Simulation summary

Compound; Space group; Case; Functional; Remark; Result; lab value
Mo2Rh; Fd-3m; -; HSE06; -; average DOS within approximately ±0.2 eV of the Fermi level 0.448 states/eV per atom; -
Mo2AlRh; I4/mmm; -; r2SCAN; -; "average DOS within approximately ±0.2 eV of the Fermi level 0.590 states/eV per atom; avg. Fermi velocity vF 5.520 10⁵ m/s; direction-averaged Drude plasma frequency 6.278 eV; free-carrier plasma energy in the ab plane 6.549 eV; unscreened plasma frequency along c 5.698 eV; orientation-averaged ρλ product 8.428 10⁻¹⁶ Ω m²"; -
HfTiZnIn; P4mm; +2.4% (001) biaxial strain; PET-OMAD-S (machine-learned potential); without LO-TO splitting; ω_max(Γ) 226 1/cm; -
Rb2SrSnTe4; I-42m; -; HSE12s; -; V/N 40.1 Å^3/atom; -
ordered Cd0.2Zn0.8S0.8Te0.2; R3m; -; Stillinger-Weber (force field); -; "GH 37.55 GPa; modulus of elasticity (Hill average) 99.73 GPa; single-crystal elastic constant C11 170.2 GPa; single-crystal elastic constant C12 80.15 GPa; single-crystal elastic constant C13 62.08 GPa; single-crystal elastic constant C33 133.0 GPa"; -
La3Ag; P4/mmm; -; r2SCAN; -; "average DOS within approximately ±0.2 eV of the Fermi level 1.393 states/eV per atom; avg. Fermi velocity vF 3.080 10⁵ m/s; direction-averaged Drude plasma frequency 4.299 eV; free-carrier plasma energy in the ab plane 4.508 eV; unscreened plasma frequency along c 3.847 eV; orientation-averaged ρλ product 11.37 10⁻¹⁶ Ω m²"; -
Ge5SSe3Te; R3m; -; PBE0-1/3; -; theoretical Eg 1.24 eV; -
SrCa3S4; P4/mmm; -; r2SCAN; -; theoretical Eg 2.83 eV; -
Hf5ZrO3; P31m; -; HSE06; without LO-TO splitting; ω_max(Γ) 422 1/cm; -
Mn2OsC6As6; P-31m; -; revTPSS; -; net spin moment 0.67 μ_B/atom; -
Li3TaO4; C2/m; -3% (001) biaxial strain; HSE06; -; theoretical Eg (direct) 3.771 eV; unstrained Li3TaO4 (alloy, Fm-3m): smallest direct gap = 4.95 eV (diffuse reflectance)
V5MoNi2; P-4m2; -; PBEsol; -; "average DOS within approximately ±0.4 eV of the Fermi level 1.314 states/eV per atom; GH 101.5 GPa; modulus of elasticity (Hill average) 264.7 GPa; frequency of the highest optical mode at Γ in the computed cell 314.4 1/cm; ΔH_mix relative to V3Ni (Pm-3n) and Mo3Ni (Pm-3n) 3.191 meV per atom; Voigt-Reuss-Hill Poisson ratio ν_VRH 0.304"; -
Cs3RbSe2; P-4m2; on the lattice of Cs3RbTe2; r2SCAN; -; "min. optical phonon freq. at Γ (imag. as negative) 20.56 1/cm; orientationally averaged electronic relative permittivity εr,∞ 3.095; direction-averaged n(0) 1.759"; -
MgPt2Al; P4/mmm; -; HISS; -; V/N 14.8 Å^3/atom; -
Co2AlSi2; P-3m1; +1.5% (10-10) biaxial strain, out-of-plane dimension fixed; PBEsol; -; min. optical phonon freq. at Γ (imag. as negative) 200.6 1/cm; -
WCu4Al3; P4/mmm; -; optB88-vdW; -; V/N 13.4 Å^3/atom; -
MgFeNi2C; P4/mmm; uniaxial ε_[100] = -1.5%, ε⊥ = 0; PBEsol+SOC; -; "average DOS within approximately ±0.2 eV of the Fermi level 0.477 states/eV per atom; maximum local spin moment 0.345 Bohr magnetons; largest absolute orbital contribution to an atom's magnetic moment 0.033 Bohr magnetons"; -
K2TaRuO6; Fm-3m; -; LDA; -; "average DOS within approximately ±0.2 eV of the Fermi level 0.547 states/eV per atom; maximum local spin moment 0.000 Bohr magnetons"; -
Al4AsBi3; Pmm2; -; HISS; -; theoretical Eg (direct) 0.805 eV; -
Fe2CoPt2Ni; P4mm; -; HSE06; doubtful: the cell isn't fully relaxed; V/N 13.4 Å^3/atom; -
Si3CSn2; Imm2; -0.75% biaxial strain in the (100) plane; HSE06; -; theoretical Eg 0.00 eV; -
Na3Ba2CaP2Sb; Amm2; -; PBEsol; -; "harmonic average of the effective mass of holes over crystal directions 0.387 m₀; GH 24.77 GPa; modulus of elasticity (Hill average) 60.30 GPa; frequency of the highest optical mode at Γ in the computed cell 219.1 1/cm; ΔH_mix relative to Na3Ba3P2Sb (P-62m) and Na3Ca3P2Sb (P-62m) 6.722 meV per atom; Voigt-Reuss-Hill Poisson ratio ν_VRH 0.217"; -
La3Y3InGa2Ge3; C2; -; r2SCAN; -; "D_calc 6.089 g cm⁻³; avg. NN distance rNN 2.882 Å; unit-cell parameter a 9.414 Å; b 11.29 Å; lattice constant c 6.116 Å; β angle of the conventional unit cell 104.2 °"; -
ordered MgGeAs0.5P1.5; C2; -; LDA; -; E_f -0.28 eV atom⁻¹; -